Calculated properties

compound  space group  system  functional  remark  result  observed
Ga2AsSb  Amm2  -  DFT (r2SCAN)  -  total energy with respect to the I-42d-ordered phase 14.50 meV per atom  -
SnHg2STe2  Imm2  -  DFT (r2SCAN)  -  calculated energy gap 0.0 eV  -
tetragonal Mo4IrRhCu2  P4/mmm, No. 123  (001) in-plane biaxial strain of -3%  hybrid DFT (HSE06)  -  E(ε) − E(0) 38.58 meV per atom; half-trace of the in-plane stress tensor (compression negative) -16.27 GPa  -
trigonal CoNi3TaGe  P3m1, No. 156  -  MACE-MPA-0 (machine-learned potential)  -  V/N 12 Å^3/atom  -
trigonal Fe8CoNi  P3m1, No. 156  -  EAM (force field)  -  lowest zone-center optical phonon frequency (negative if imaginary) 30.01 cm^-1  -
L12 TiIr3  Pm-3m, No. 221  at 4 GPa  HISS  -  calculated energy gap 0.0 eV  -
KNaTl2Cl8  I-4  -  PBEsol+D3(BJ)  -  m_e* 0.54 m0  -
tetragonal Pb2SnZn2Se5  I4mm, No. 107  -  TPSS  doubtful: the gap is so narrow that the bands may be crossed or inverted  calculated direct band gap 0.883 eV  -
Au4TeSe5  I4/m  -  hybrid DFT (HSE06)  -  average DOS within approximately ±0.2 eV of the Fermi level 0.350 states/eV per atom  -
trigonal WSn2S4Se2  P3m1, No. 156  -  DFT-LDA  -  calculated energy gap 0.0 eV  -
Sr2Au6Sn  C2/m  -  DFT (r2SCAN)  -  V/N 23 Å^3/atom  -
orthorhombic Ge3Sn2SeTe4  Imm2, No. 44  (001) in-plane biaxial strain of +2%  DFT (r2SCAN)  -  E(ε) − E(0) 6.475 meV per atom; half-trace of the in-plane stress tensor (compression negative) 1.793 GPa  -
tetragonal Pt2CoAl3  P4/mmm, No. 123  -  MACE-MPA-0 (machine-learned potential)  -  enthalpy of formation -0.8 eV per atom  -
rhombohedral YPdAu4  R3m, No. 160  -  DFT (PBEsol)  -  V/N 18 Å^3/atom  -
Ca3Mg3In2Ga  P-62m  -  hybrid DFT (HSE06)  without LO-TO splitting  ω_max(Γ) 209 cm^-1  -
elpasolite Cs2NaYBr6  Fm-3m, No. 225  -  PET-OMat-S (machine-learned potential)  -  V/N 38 Å^3/atom  volume 36.12 Å³/atom (diffraction)
monoclinic GdY3Al4O12  Pm, No. 6  -  DFT (r2SCAN)  -  magnetic moment per atom 0.3 μ_B/atom  -
monoclinic Ru5Rh  C2/m, No. 12  (001) in-plane biaxial strain of +2.4%  DFT (r2SCAN)  -  a 9.975 Å; lattice parameter b 2.766 Å; cell length c 12.48 Å; density ρ 12.09 g/cc; avg. NN distance r_NN 2.625 Å; shortest bond length from Rh to its first coordination sphere 2.648 Å  -
hexagonal Zr3Ir2RhGa3  P-62m, No. 189  -  PET-MAD-S 1.6 (machine-learned potential)  doubtful: it relaxed to a cell whose proportions differ from the given one's by over 8%  bulk modulus B 160 GPa  -
rhombohedral ZnGaAsS  R3m, No. 160  (0001) in-plane biaxial strain of -1.6%  DFT (r2SCAN)  -  V/N 21 Å^3/atom  -
hexagonal Y3RuSn3Ge2  P-62m, No. 189  -  r2SCAN+SOC  -  V/N 22 Å^3/atom  -
monoclinic SnBi4S7  Cm, No. 8  -  r2SCAN+rVV10  -  m_e* 0.28 m0  -
tetragonal RhAu  I4_1/amd, No. 141  at the lattice parameters of RhNi  optPBE-vdW  -  calculated energy gap 0.0 eV  -
tetragonal CsTlMnCl4Br2  I-4m2, No. 119  -  PBEsol+U  -  magnetic moment per atom 0.3 μ_B/atom  -